RbVCl3 (P63/mmc): calculated and measured properties

Lattice constant c: calculated: DFT-PBE 6.241 Å | measured: 5.985 Å (diffraction)
Lattice constant a: calculated: DFT-PBE 7.143 Å | measured: 7.051 Å (diffraction)
Volume: calculated: DFT (LDA) 22.28 Å³/atom; r²SCAN+rVV10 24.8 Å³/atom; r²SCAN+U+rVV10 25.17 Å³/atom; PBE+U 27.83 Å³/atom; MACE-MPA-0 (machine-learned potential) 26.66 Å³/atom; PET-OMat-S (machine-learned potential) 27.74 Å³/atom; HSE06+D3 24.54 Å³/atom; r²SCAN+U 26.19 Å³/atom; DFT-r2SCAN 25.82 Å³/atom; DFT-PBE 26.75 Å³/atom; DFT-HSE06 26.91 Å³/atom | measured: 25.77 Å³/atom (diffraction)